Simulation summary

Task: estimate the r²SCAN linear response result for full-Heusler Co₂MnGe (transition: Curie).
Answer: linear-response mean-field estimate of the Curie point 1328 K, Weiss temperature from linear-response exchange parameters 1122 K, magnon bandwidth from linear-response theory 661 meV and spin stiffness D from linear-response theory 718 meV Å²
Experiment gives Co2MnGe (Fm-3m) a spin-wave stiffness of 380 meV Å² (film, 298 K, Brillouin light scattering).

Q: What does TASK give for orthorhombic BaZn₂As₂?
A: The theoretical band-gap energy is 1.05 eV.
Measurements on BaZn2As2 (tetragonal ThCr2Si2-type (beta), I4/mmm) find a band gap of 0.23 eV (ceramic, four-probe dc conductivity).

Q: What does r²SCANh give for BaCr2O6 [Cmcm]?
A: The theoretical Eg (direct) is 3.04 eV, the theoretical Eg^SOC is 2.98 eV, the mass per unit volume is 4.36 g cm⁻³ and the energy relative to competing phases is 70 meV atom⁻¹.

Q: What does r²SCAN give for CaAuBi [F4̄3m]?
A: The net spin moment is 0.00 μB/atom.

Task: estimate the r²SCAN result for Tb₂FeCo₂ [Immm] (remark: 4f moments left out).
Answer: maximum local magnetic moment 2.76 μ_B, μ_0M_s 0.00 T, abs(P(EF)) 0.00 % and magnetic energy difference ΔE = E_other − EFM (lowest-energy other order) -44 meV per magnetic atom

Task: estimate the r²SCAN result for B2 LiHg.
Answer: cell volume per atom 17.9 Å^3/atom
As measured, it has a volume of 17.76 Å³/atom (diffraction).

Q: What does derived from Eliashberg theory (on r²SCAN's linear response, with PBEsol's spin-orbit correction) give for LaRhSn [P6̄2m]?
A: The Jd (clean limit) is 36.97 MA/cm².

Q: What does r²SCAN+rVV10 give for Sc3Ir2 [I4/mmm]?
A: The mass per unit volume is 9.21 g cm⁻³, the energy relative to competing phases is 60 meV atom⁻¹, the E_coh per atom is 6.45 eV per atom and the DOS at the Fermi level is 0.50 per eV per atom.

Q: What does r²SCAN+U give for Mg₅O₂(AsO₄)₂ [P1̄] (nonmagnetic calculation)?
A: The B0 is 63 GPa.

Q: What does PBEsol give for TaGe [P2₁3]?
A: The mass per unit volume is 12.82 g cm⁻³, the energy relative to competing phases is 12 meV atom⁻¹ and the DOS at the Fermi level is 0.33 per eV per atom.

Q: What does r²SCAN give for ZrGeO4 [I41/a]?
A: The κph,a (300 K, r2SCAN BTE) is 15.15 W/mK, the lattice thermal cond. κ_latt ∥ b (T = 300 K, r2SCAN, Boltzmann eq.) is 15.15 W/mK, the κL along c at 300 K (r2SCAN-BTE) is 9.53 W/mK, the Λ50 at 300 K (phonon BTE, r2SCAN) is 33.7 nm, the isotopically pure average lattice thermal conductivity at 300 K (r2SCAN, BTE) is 13.57 W/mK and the relative weight of four-phonon processes in the scattering of heat-conducting phonons at 300 K (r2SCAN Boltzmann transport) is 1.9 %.

Q: What does r²SCAN give for a Ba₅SiI₄(110) slab [I4/m]?
A: The electron work function is 1.62 eV.